Simulation summary

formula  symmetry  case  functional  remark  maximum zone-center phonon frequency (no LO-TO splitting) [cm⁻¹]  lab value
In2Ga3Al3N8  Cm  -  SevenNet-0 (machine-learned potential)  without LO-TO splitting  713  -
AlB2-type HfB<sub>2</sub>  P6/mmm  -1.5% strain applied along the [0001] axis  r²SCAN  without LO-TO splitting  805  -
Mo1 Se2  -  2D sheet  rev-vdW-DF2  without LO-TO splitting  344  -
ordered Zr<sub>0.75</sub>Ti<sub>0.25</sub>O<sub>2</sub>  I-42m  -  GGA-PBEsol  without LO-TO splitting  729  -
rutile TiO2  P42/mnm  -0.75% biaxial strain in the (001) plane  Buckingham (force field)  without LO-TO splitting  892  unstrained TiO2 (rutile, P42/mnm): highest zone-centre phonon = 826 cm⁻¹ (Raman-active B2g mode)
Ta1 Zr1  R-3m  -  MACE-MPA-0 (machine-learned potential)  without LO-TO splitting  79  -
Au1 In1 O2  P6<sub>3</sub>/mmc  -  MACE-MPA-0 (machine-learned potential)  without LO-TO splitting  561  -
hexagonal BN  -  +0.75% equibiaxial strain in (0001)  r²SCAN+rVV10  without LO-TO splitting  1327  unstrained BN (hexagonal, AA' stacking, P63/mmc): highest zone-centre phonon = 1367 cm⁻¹ (infrared spectroscopy)